Simulation summary

According to DFT (PBEsol), InFeF6 (P-1) (-1.5% uniaxial strain along [11-20]) has a net magnetic moment of 0.00 μB/atom.
According to OFR2, WNi3 (Pm-3m) has a net magnetic moment of 0.45 μB/atom.
According to DFT (PBEsol), FeTi (No. 65) (fixed MnFe cell) has a net magnetic moment of 0.28 μB/atom.
According to HSEsol, Ni2PtCo3 (No. 156) has a net magnetic moment of 1.35 μB/atom.
At the MS2 level, PdNiMnO6 (No. 149) shows a net magnetic moment of 0.33 μB/atom.
According to HSE06 hybrid DFT, epsilon-Mn4N has a net magnetic moment of 3.09 μB/atom. Measurements on it find a saturation moment per atom of 0.24 μB (0 K, magnetization).
According to TPSS, MnAl (Pm-3m) (-1% biaxial strain in the (111) plane) has a net magnetic moment of 1.46 μB/atom.
According to HSE06 hybrid DFT, Mg3VO4 (P2/c) (-3.6% biaxial strain in the (100) plane, other dimensions held) has a net magnetic moment of 0.00 μB/atom.
At the WC level, CoNi2Fe3 (C2/m) shows a net magnetic moment of 1.67 μB/atom.
According to vdW-DF-C09, TiZrCl4F2 (No. 139) has a net magnetic moment of 0.24 μB/atom.
At the DFT-LDA level, TiTe3 (No. 123) shows a net magnetic moment of 0.47 μB/atom.
At the HSE06 hybrid DFT level, epsilon-Co3N ((11-20)-plane biaxial strain: -0.75%) shows a net magnetic moment of 1.00 μB/atom.
According to B1WC, ScGdO3 (No. 62) (+3% axial strain in the [100] direction) has a net magnetic moment of 1.40 μB/atom.
According to HSE06 hybrid DFT, ErMnIr4 (F-43m) (on the lattice of ErMnCo4) has a net magnetic moment of 1.28 μB/atom.
According to DFT-LDA, NbVF6 (I4/mmm) (-0.5% uniaxial strain along [110]) has a net magnetic moment of 0.00 μB/atom.
According to DFT-LDA, CrCuO2 (No. 63) (-3% axial strain in the [100] direction) has a net magnetic moment of 0.00 μB/atom.
At the r2SCAN+SOC level, Cu2PtFe (No. 99) shows a net magnetic moment of 0.82 μB/atom.
At the r2SCAN meta-GGA level, Fe5S4 (No. 87) shows a net magnetic moment of 1.80 μB/atom.
According to OFR2, PtVHfS6 (No. 156) has a net magnetic moment of 0.12 μB/atom.
According to PBEsol+U, MoCs2OBr5 (No. 107) ((001)-plane biaxial strain: -3%) has a net magnetic moment of 0.11 μB/atom.
At the DFT (PBEsol) level, Fe2MnGe (No. 225) shows a net magnetic moment of 0.75 μB/atom. When Fe2MnGe (alloy, P63/mmc) is measured, the saturation moment per atom is 1.275 μB (10 K, SQUID magnetometry up to 5 T).
At the rVV10 level, WVSe2Te2 (No. 156) shows a net magnetic moment of 0.15 μB/atom.
At the SCAN level, Fe3N2 (No. 139) (remark: not the ground state) shows a net magnetic moment of 0.00 μB/atom.
At the HSEsol level, Fe4Pd6ZnAg (I4/mmm) shows a net magnetic moment of 1.25 μB/atom.
According to WC, VSe (P63/mmc) (-1% uniaxial strain along [0001]) (remark: not the ground state) has a net magnetic moment of 1.28 μB/atom.
According to r2SCAN meta-GGA, GdAsO4 (No. 141) (sheared by +3.38% between the [110] and [001] axes) has a net magnetic moment of 1.17 μB/atom.
According to DFT (PBEsol), Dy4Ni4BiSb3 (P-43m) has a net magnetic moment of 1.65 μB/atom.
According to r2SCAN meta-GGA, ScGd3O (No. 221) ((001)-plane biaxial strain: +1.2%) (remark: not the ground state) has a net magnetic moment of 4.94 μB/atom.
According to r2SCAN+SOC, PdCoHf4 (No. 123) has a net magnetic moment of 0.11 μB/atom.
At the vdW-DF-C09 level, ZnPt2Ni (No. 123) shows a net magnetic moment of 0.10 μB/atom.
At the DFT (PBEsol) level, Cu2PdFe (No. 99) (-2% axial strain in the [100] direction) shows a net magnetic moment of 0.73 μB/atom.
According to r2SCAN-L, pyrochlore V2Lu2O7 (P = 9 GPa) has a net magnetic moment of 0.18 μB/atom. When V2Lu2O7 (pyrochlore, Fd-3m) at ambient pressure is measured, the saturation moment per atom is 0.169 μB (4.2 K).